DFT results

[rVV10] hexagonal SnSeTe (P63mc) (remark: doubtful: it relaxed to a cell whose proportions differ from the given one's by over 8%): lowest Γ-point phonon frequency excluding acoustic modes (imaginary reported as negative) = 14.72 cm^-1
[DFT-PBEsol] trigonal RbCu3SSe (P3m1), keeping the CsCu3SSe lattice: theoretical lowest direct band-gap energy E_dir = 1.509 eV
[BEEF-vdW] rhombohedral Hg7S6Se (R3m): cell volume per atom = 28.4 Å³ per atom
[PET-OMat-S (machine-learned potential)] Be5Se2Te3 (I-4m2), at 3 GPa: cell volume per atom = 19.6 Å³ per atom
[hybrid DFT (HSE06)] monoclinic Ga3AlPSb3 (Cm), (010) biaxial strain, ε = +2%: theoretical lowest direct band-gap energy E_dir = 0.545 eV
[r2SCAN+D3(BJ)] trigonal HfZr3Se6Te2 (P3m1), (0001) in-plane biaxial strain of +1.5%, no out-of-plane cell relaxation: electronic density of states near the Fermi level (within about 0.4 eV) = 0.176 states/eV per atom, energy relative to the unstrained structure = 4.381 meV per atom, mean in-plane stress (negative in compression) = 1.720 GPa
[TASK] wurtzite-derived magnesium germanium nitride: theoretical lowest direct band-gap energy E_dir = 4.255 eV [observed: MgGeN2 (Pna21): band gap 4.28 eV (film, optical transmittance)]
[r2SCAN+D3(BJ)] orthorhombic SrCaMgPAs (Cmc21): static dielectric constant κ = 14.1
[DFT (r2SCAN)] trigonal InGaAl4P6 (P3m1): theoretical bandgap energy = 1.44 eV
[DFT (LDA)] trigonal Zr2PtS6 (P-3m1), +1% uniaxial strain parallel to [1-100]: cell volume per atom = 19.8 Å³ per atom
[PET-OMat-S (machine-learned potential)] HfZrC (Pmn21): enthalpy of formation = -0.65 eV/atom
[DFT-PBEsol] tetragonal Zr3Au2Ga (P4/mmm): electronic density of states near the Fermi level (within about 0.2 eV) = 0.797 states/eV per atom, modulus of rigidity (Hill average) = 49.81 GPa, E_Hill = 133.1 GPa, c11 = 164.0 GPa, c12 = 106.9 GPa, c13 = 119.8 GPa
[DFT-PBEsol] tetragonal Al4SbPBi2 (I-4): cell volume per atom = 27.9 Å³ per atom
[DFT-PBEsol] orthorhombic FrRb3Br4 (Cmmm): elastic Debye temperature θ_D = 121.9 K
[HSEsol] tetragonal CaCu2SiSe4 (I-42m): elastic Debye temperature θ_D = 200.2 K
[hybrid DFT (HSE06)] hexagonal ScPdGa (P-6m2): theoretical bandgap energy = 0.00 eV
[hybrid DFT (HSE06)] monoclinic SrSnS2 (Pm): theoretical bandgap energy = 0.48 eV
[HISS] monoclinic Ag2BrI3 (Pm): electronic density of states near the Fermi level (within about 0.4 eV) = 0.450 states/eV per atom
[HISS] Sc2PtAg (P4/mmm): average Fermi velocity = 7.862 10⁵ m/s
[DFT (r2SCAN)] tetragonal AgAlSiSe4 (I-4), +2% uniaxial strain parallel to [001] (remark: without LO-TO splitting): highest Γ-point phonon frequency = 416 cm^-1
[DFT-PBEsol] monoclinic InGaSTe (Pm), (001) biaxial strain, ε = +2% (remark: without LO-TO splitting): highest Γ-point phonon frequency = 319 cm^-1
[PET-OMAD-S (machine-learned potential)] tetragonal Ag2CuSbTe4 (I-42m): modulus of rigidity (Hill average) = 8.89 GPa, E_Hill = 25.10 GPa, c11 = 55.51 GPa, c12 = 41.71 GPa, c13 = 43.46 GPa, c33 = 55.81 GPa
[hybrid DFT (HSE06)] LuPd (Cmcm), on the lattice of YPd: electronic density of states near the Fermi level (within about 0.2 eV) = 0.521 states/eV per atom, average Fermi velocity = 6.164 10⁵ m/s
[DFT-PBEsol] monoclinic In5P2As2Sb (Cm), +0.8% uniaxial strain parallel to [100]: cell volume per atom = 28.3 Å³ per atom
[DFT-PBEsol] monoclinic BaInGe (C2/m): electronic density of states near the Fermi level (within about 0.2 eV) = 0.210 states/eV per atom, intraband plasma frequency ω_p (isotropic average) = 2.147 eV, direction-averaged ρλ = 66.12 10⁻¹⁶ Ω m²
[hybrid DFT (HSE06)] orthorhombic Ti2NbZn (Cmmm): theoretical bandgap energy = 0.00 eV
[OFR2] CrB-type molybdenum monoboride, (010) biaxial strain, ε = +0.5%: electronic density of states near the Fermi level (within about 0.2 eV) = 0.444 states/eV per atom, average Fermi velocity = 5.808 10⁵ m/s, energy relative to the unstrained structure = 0.896 meV per atom, mean in-plane stress (negative in compression) = 2.816 GPa
[DFT (r2SCAN)] orthorhombic Hf3MoSi2 (Cmmm): density = 10.93 g/cc, mean nearest-neighbour distance = 2.790 angstrom, lattice constant a = 4.408 angstrom, b = 12.97 angstrom, lattice parameter c = 3.653 angstrom, ⟨d⟩ from the Hf site to its 12 NNs = 2.930 angstrom
[HSEsol] rhombohedral Hf2Mn3Fe (R-3m) (remark: doubtful; without LO-TO splitting): highest Γ-point phonon frequency = 350 cm^-1
[DFT-PBEsol] tetragonal Hf3ZrTa4N4 (I4mm): bulk modulus K = 237 GPa
[B1WC] hexagonal GeSb4Te7 (P-3m1), +0.75% uniaxial strain along [11-20] (remark: doubtful): theoretical lowest direct band-gap energy E_dir = 0.761 eV
[GW (G₀W₀@HSE06)] Ba2LaTaSe6 (R-3): theoretical bandgap energy = 1.59 eV